When Ca3GeO (Imma, No. 74) (+1.5% biaxial strain in the (001) plane) is calculated with HSE, the calculated energy band gap is 0.59 eV. Measurements on unstrained Ca3GeO (Imma) find a band gap of 0.8 eV (powder, diffuse reflectance).
We ran vdW-DF3-opt2 on Co3PtSi4 (R3, No. 146) (on the lattice of Co3NiSi4) and found that its calculated energy band gap is 0.00 eV.
When Sr2Cu2PAs (P-6m2) is calculated with HSE (remark: doubtful), the calculated energy band gap is 0.60 eV.
When HfO6TiW (P312, No. 149) is calculated with HISS (remark: doubtful), the calculated energy band gap is 1.27 eV.
We ran HISS on PbPd5 (C2/m, No. 12) and found that its calculated energy band gap is 0.00 eV.
We ran DD-RSH-CAM on Al2BaO4 (Ama2, No. 40) (-1% biaxial strain in the (001) plane) and found that its calculated energy band gap is 7.79 eV. In experiments on unstrained Al2BaO4 (P63), the band gap is 5.8 eV (approximate).
We ran GLLB-SC on CdLi2SSe2SiTe (Cm, No. 8) (+0.8% biaxial strain in the (001) plane) and found that its calculated energy band gap is 2.80 eV.
When Cu2InAlSe3S (P1) is calculated with HISS, the calculated energy band gap is 2.23 eV.
When NaS2Sb (C2/c, No. 15) is calculated with HSE (remark: doubtful: the result may owe much to the strain of another method's geometry), the calculated energy band gap is 0.90 eV. Experimentally, it has an optical gap of 1.73 eV (at room temperature, by diffuse reflectance, on a powder).
When In4Sn2TeS (I-4) is calculated with GGA-PBEsol, the calculated energy band gap is 0.00 eV.
When RhTi3 (Pm-3n, No. 223) is calculated with OFR2, the calculated energy band gap is 0.00 eV.
When 1T-HfSe2 (P-3m1) (-3.6% biaxial strain in the (0001) plane) is calculated with LDA (VWN), the calculated energy band gap is 0.00 eV. Experimentally, unstrained HfSe2 (P-3m1) has a band gap of 1.1 eV.
When Ge2MgPtSr (I-4m2, No. 119) (+0.75% biaxial strain in the (001) plane) is calculated with r2SCAN+D3(BJ)-ATM, the calculated energy band gap is 0.00 eV.
When BaO3Pd (P63mc, No. 186) is calculated with GGA-PBEsol, the calculated energy band gap is 1.58 eV.
We ran evGW@r2SCAN on Ga2AlP3 (C222) and found that its calculated energy band gap is 2.23 eV.
We ran HSE on InNTi2 (R-3m, No. 166) and found that its calculated energy band gap is 0.00 eV. Measurements on InNTi2 (Cr2AlC type, P63/mmc) find a band gap of 0 eV (a metal, no gap).